First-principles data

GdCdAsO [P4/nmm], -0.8% biaxial strain in the (001) plane
functional: PBEsol
a: 4.047 Å
lattice constant c: 9.044 Å
mass density: 8.083 g/cm3
mean nearest-neighbor separation: 2.518 Å
smallest first-neighbour distance of gadolinium: 2.292 Å
maximum first-shell Gd–neighbour separation r$_{max}$: 2.292 Å

Sb4MnSe8 [R-3m]
functional: HSE06
calculated band gap E$_g$: 0.00 eV

tetragonal rubidium sodium manganese oxide (RbNa$_2$MnO$_4$) [I-4, tetragonal], cell parameters taken from RbNa$_2$ReO$_4$
functional: HSE06
net magnetization: 0.25 μB/atom

rhombohedral Pt-Ga compound Pt$_2$Ga$_5$ [R-3m, rhombohedral]
functional: r2SCAN
B$_0$: 101 GPa

BaScRhO6 [P-31c], -3% biaxial strain in the (0001) plane
functional: BEEF-vdW
net magnetization: 0.22 μB/atom

tetragonal Ti-Ni-Li compound Ti$_2$NiLi$_5$ [I4/mmm, tetragonal]
functional: MACE-MPA-0 (machine-learned potential)
remark: without LO-TO splitting
highest optical phonon frequency at Γ: 395 cm-1

RhMnNi2Se8 [C2/m], at 2 GPa
functional: vdW-DF2
remark: not the ground state
calculated band gap E$_g$: 0.00 eV

In4AlP4Sb [Imm2], +3% biaxial strain in the (001) plane
functional: PET-MAD-S 1.6 (machine-learned potential)
atomic volume: 26.9 Å^3/atom

tetragonal Mg$_3$BN$_3$ [P4/mmm, tetragonal]
functional: r2SCAN
electron effective mass: 0.30 mₑ

triclinic Cu$_2$HgSiS$_2$TeSe [P1, triclinic], -1.5% (001) biaxial strain
functional: r2SCAN
strain energy per atom: 2.381 meV/atom
mean biaxial stress (tension positive): -1.114 GPa

tetragonal Ti-Nb-Cu-Al compound Ti$_2$NbCu$_6$Al$_3$ [P4/mmm, tetragonal], -0.5% (001) biaxial strain
functional: r2SCAN
remark: doubtful
strain energy per atom: 0.453 meV/atom
mean biaxial stress (tension positive): -1.002 GPa

C30H16N9 [P-1], at 2 GPa
functional: BEEF-vdW
remark: doubtful: the cells may be in different spin or electronic states, so their differences needn't come from the stated change
calculated band gap E$_g$: 0.00 eV

trigonal GaB$_3$N$_3$As [P3m1, trigonal]
functional: MS2
density of electronic states g(E) within roughly 0.2 eV on either side of the Fermi level: 0.049 states/eV per atom

rhombohedral Zn$_2$Cd$_3$S$_3$Se$_2$ [R3m, rhombohedral]
functional: PBEsol
calculated E$_g$ (direct): 0.489 eV

orthorhombic Sc-Hf-Zr-Al compound Sc$_2$HfZr$_3$Al$_6$ [Imm2, orthorhombic], ordered, space group Imm2, 67% unlike pairs
functional: r2SCAN
calculated band gap E$_g$: 0.00 eV

tetragonal Be$_2$STe [I-42d, tetragonal]
functional: r2SCAN+rVV10
remark: doubtful
electron effective mass: 0.34 mₑ

monoclinic La$_4$MoSbSe$_2$ [P2/m, monoclinic]
functional: PBEsol+SOC
calculated band gap E$_g$: 0.00 eV

rhombohedral Ca-Y-Al compound CaY$_3$Al$_8$ [R3m, rhombohedral]
functional: r2SCAN
atomic volume: 20.4 Å^3/atom

hexagonal Sr-Cu compound SrCu [P6$_3$/mmc, hexagonal]
functional: r2SCAN
heat of formation: -0.08 eV per atom

tetragonal PrRhNiGeSb [P4/nmm, tetragonal]
functional: PBEsol+SOC
net magnetization: 0.43 μB/atom

monoclinic Cs$_2$H$_4$AsPO$_8$ [C2, monoclinic]
functional: PBEsol
atomic volume: 15.0 Å^3/atom

Se2S [C2]
functional: PET-MAD-S 1.6+D3(BJ) (machine-learned potential)
atomic volume: 27.2 Å^3/atom

orthorhombic HCl [Pnma, orthorhombic], pressurized to 6 GPa
functional: TASK
calculated band gap E$_g$: 6.44 eV

C15 ZrMo2 [Fd-3m]
functional: EAM (force field)
polycrystalline P-wave velocity: 6.329 km s⁻¹
shear sound speed (polycrystalline): 3.218 km s⁻¹
Θ$_D$ (elastic): 409.1 K
expt.: longitudinal speed of sound = 5733 m/s (C15 Laves, polycrystal, 0.7% porosity, sample contains 5% Mo, pulse-echo ultrasound), transverse speed of sound = 2.76 km/s (on a polycrystal)

FeCo5Li2 [I4/mmm]
functional: MACE-MPA-0 (machine-learned potential)
G$_{VRH}$: 40.77 GPa
Hill-averaged Young's modulus: 106.5 GPa
second-order elastic constant C$_{11}$: 199.8 GPa
second-order elastic constant C$_{12}$: 17.50 GPa
second-order elastic constant C$_{13}$: 76.55 GPa
second-order elastic constant C$_{33}$: 99.37 GPa

orthorhombic vanadium cadmium oxide (V$_4$CdO$_{10}$) [Amm2, orthorhombic], uniaxially strained by -0.75% along [001]
functional: HSE06
remark: doubtful
calculated band gap E$_g$: 1.64 eV

tetragonal LuFeNO [P4/mmm, tetragonal]
functional: HSEsol
lowest q = 0 optical phonon frequency ν$_{opt}$ (minus sign if imaginary): 55.70 cm-1

rhombohedral iron cobalt sulfide (Fe$_3$CoS$_6$) [R-3, rhombohedral]
functional: LDA
calculated band gap E$_g$: 0.00 eV

rhombohedral molybdenum titanium zirconium nitride (Mo$_2$TiZr$_2$N$_5$) [R3m, rhombohedral]
functional: MACE-MPA-0 (machine-learned potential)
remark: without LO-TO splitting
highest optical phonon frequency at Γ: 471 cm-1

monoclinic C$_{10}$H$_{10}$Cl$_4$N$_2$Pt [C2/m, monoclinic], pressurized to 1.5 GPa
functional: r2SCAN+D3(BJ)
maximum first-shell C–neighbour separation r$_{max}$: 1.467 Å
relative volume change: -6.158 %

Ta2HfSiC4 [P3m1]
functional: PET-OMat-S (machine-learned potential)
atomic volume: 13.7 Å^3/atom

trigonal Sn$_5$Ge$_{10}$Pb [P3m1, trigonal], -1% (0001) biaxial strain
functional: PBEsol
remark: doubtful
strain energy per atom: 2.248 meV/atom